Computed values

Task: estimate the DFT (LDA) result for orthorhombic gallium monoxide [Immm].
Answer: V/N 13.3 Å^3/atom

Q: What does PET-OMat-S (machine-learned potential) give for hexagonal TaNbInC [P$\bar{6}$m2]?
A: The V/N is 16.0 Å^3/atom.

Task: estimate the DFT-PBEsol result for monoclinic Zn$_2$ZrTi$_2$SnO$_{10}$ [Cm].
Answer: V/N 12.3 Å^3/atom

Q: What does DFT-r2SCAN give for BaSrBi2O5 [Pnma]?
A: The V/N is 20.6 Å^3/atom.

Task: estimate the SevenNet-l3i5 (machine-learned potential) result for tetragonal HfPt$_6$Al [P4/mmm].
Answer: V/N 15.8 Å^3/atom

Q: What does PET-OMat-S (machine-learned potential) give for monoclinic MgZn$_2$Hg$_2$S$_3$Se$_2$ [C2]?
A: The V/N is 24.7 Å^3/atom.

Q: What does DFT-PBEsol give for triclinic Fe$_2$Pd$_2$Ni$_3$Pt$_3$ [P1]?
A: The V/N is 13.0 Å^3/atom.

Q: What does MEAM (force field) give for rhombohedral PdCu [R$\bar{3}$m]?
A: The V/N is 13.0 Å^3/atom.
When PdCu (Pm-3m) is measured, the volume is 13.34 Å³/atom (diffraction).

Task: estimate the PET-OMAD-S (machine-learned potential) result for orthorhombic Na$_3$AuCo$_4$O$_8$ [Imm2].
Answer: V/N 10.1 Å^3/atom

Q: What does DFT-PBEsol give for tetragonal BaSrCa$_2$Te$_8$ [P422]?
A: The V/N is 32.6 Å^3/atom.

Q: What does DFT-PBEsol give for tetragonal MgHgTe$_2$ [I$\bar{4}$2d]?
A: The V/N is 33.9 Å^3/atom.

Task: estimate the DFT-PBEsol result for rhombohedral ZnCu$_4$NiSe$_8$ [R3m].
Answer: V/N 18.7 Å^3/atom